Calculated properties

Crystal; Symmetry; Case; expt.; Method; Remark; Result
SnPtS4; P-3m1; -; -; AK13; -; directionally averaged hole effective mass (harmonic mean) 1.163 mₑ
MgHg3S4; P3m1; -; -; PET-OMat-S (machine-learned potential); without LO-TO splitting; highest phonon wavenumber at q = 0 (without LO–TO splitting) 331 cm-1
Sc2TaNbGe2; P-4m2; -; -; MVS; -; electronic density of states near the Fermi level (within about 0.2 eV) 0.898 states/eV per atom
KLiPdF6; P312; -; -; DFT (r2SCAN); -; ΔHf -2.30 eV/atom
FrAsN2; Fd-3m; -; -; DFT (PBEsol); -; "modulus of rigidity (Hill average) 71.53 GPa; aggregate Young's modulus Y (VRH) 175.1 GPa; elastic tensor component C11 158.8 GPa; elastic tensor component C12 79.00 GPa; elastic tensor component C44 105.7 GPa; Hill-averaged Poisson ratio 0.224"
α-PbO2-type SnO2; Pbcn; +2.4% biaxial strain in the (001) plane, other dimensions held; -; DFT (PBEsol); -; "strain-induced change in total energy 16.54 meV per atom; mean in-plane stress (negative in compression) 8.720 GPa"
Ca2Zn3Si; R-3m; -; -; hybrid DFT (HSE06); -; computed energy band gap 0.00 eV
Ga6NP4As; P3m1; -; -; GFN1-xTB (tight binding); -; volume 21.2 Å³ per atom
LiAg2BiCl6; R3; -; -; DFT (PBEsol); -; "lowest q = 0 optical phonon frequency ν_opt (minus sign if imaginary) 35.48 cm-1; average electronic part of the relative permittivity 4.414; directionally averaged long-wavelength refractive index 2.101; refractive index difference ne − no -0.053"
ZrTi2AlB; P4/mmm; -; -; HSEsol; -; compression modulus 142 GPa
TiTa4Mo; C2/m; -1.5% uniaxial strain along [100]; -; DFT (r2SCAN); -; "electronic density of states near the Fermi level (within about 0.2 eV) 1.214 states/eV per atom; strain-induced change in total energy 2.147 meV per atom; longitudinal stress in uniaxial tension (+) or compression (−) -2.650 GPa"
Sr2PtH4; I4/mmm; -2% biaxial strain in the (001) plane; -; optB88-vdW; without LO-TO splitting; highest phonon wavenumber at q = 0 (without LO–TO splitting) 1977 cm-1
CdPbSSe; P3m1; on the lattice of CdHgSSe; -; HISS; -; computed energy band gap 1.19 eV
Ag2ZnSnTe4; I-4; +2.25% biaxial strain in the (001) plane; -; hybrid DFT (HSE06); -; computed energy band gap 0.85 eV
anti-rutile dititanium nitride; -; -3% biaxial strain in the (110) plane; -; hybrid DFT (HSE06); -; lowest q = 0 optical phonon frequency ν_opt (minus sign if imaginary) 48.73 cm-1
Cd3Zn2SeTe4; R3m; -; -; PET-OMat-S (machine-learned potential); -; "lowest q = 0 optical phonon frequency ν_opt (minus sign if imaginary) 22.66 cm-1; average κL at 300 K 4.324 W/m·K; in-plane (⊥ c) lattice thermal conductivity at 300 K 4.511 W/m·K; κl,avg (300 K, no isotope scattering) 4.408 W/m·K"
Zn2GeSiSb3P; P1; -; -; DFT-LDA; -; computed Eg (direct) 0.467 eV
Pd2NiSn4; R-3m; -; -; DFT (r2SCAN); -; volume 20.2 Å³ per atom
lead polonide; F-43m; -; PbPo (Fm-3m): volume = 35.77 Å³/atom (diffraction); PET-MAD-S 1.6 (machine-learned potential); -; volume 50.0 Å³ per atom
La2Al3Ge; Pmm2; -; -; DFT (PBEsol); -; room-temperature resistivity 45.7 micro-ohm cm
AuAg3; P-6m2; -; -; MS-PBEl; -; "electronic density of states near the Fermi level (within about 0.2 eV) 0.290 states/eV per atom; mean carrier speed at the Fermi energy 12.54 10⁵ m/s"
InTaF6; R-3m; -; -; DFT (PBEsol); -; compression modulus 17 GPa
Ti2Si3; Fdd2; -; -; DFT (r2SCAN); -; room-temperature resistivity 55.1 micro-ohm cm
WMoGeSi3; P4/mmm; -; -; MS-B86bl; -; volume 13.8 Å³ per atom
LaGaAl; P-6m2; -; -; DFT (PBEsol); -; "elastic tensor component C13 40.90 GPa; elastic tensor component C33 86.85 GPa; elastic tensor component C44 57.50 GPa; direction-averaged Drude plasma frequency 3.703 eV; intraband plasma frequency ωp (E ∥ ab) 4.002 eV; unscreened plasma frequency along c 3.018 eV"
Rb4H2O2BrCl; Pm; -; -; LC-ωPBE; -; computed Eg (direct) 10.50 eV
MnIrCoPb; F-43m; at 12 GPa; -; PBEsol+DMFT; -; computed energy band gap 0.00 eV
magnesium gallium selenide; P-42m; -; MgGa2Se4 (defect chalcopyrite-like, tetragonal, I-4): band gap = 2.96 eV (powder, 300 K, UV-Vis-NIR diffuse reflectance); evGW0@r2SCAN; -; computed Eg (direct) 2.793 eV
Ta2PtCu3; R-3m; -; -; WC; -; electronic density of states near the Fermi level (within about 0.2 eV) 1.110 states/eV per atom
NbCuAg; P63/mmc; -; -; BLYP; doubtful: it includes the strain energy of another functional's geometry; mixing energy relative to NbCu2 and NbAg2 in the P6/mmm structure 34.65 meV per atom
Sr6SnPbNF; F-43m; -; -; DFT (PBEsol); -; "modulus of rigidity (Hill average) 31.90 GPa; aggregate Young's modulus Y (VRH) 75.42 GPa; elastic tensor component C11 79.09 GPa; elastic tensor component C12 19.78 GPa; elastic tensor component C44 33.49 GPa; Hill-averaged Poisson ratio 0.182"
YNiRh; P-6m2; -; -; hybrid DFT (HSE06); -; lowest q = 0 optical phonon frequency ν_opt (minus sign if imaginary) 124.3 cm-1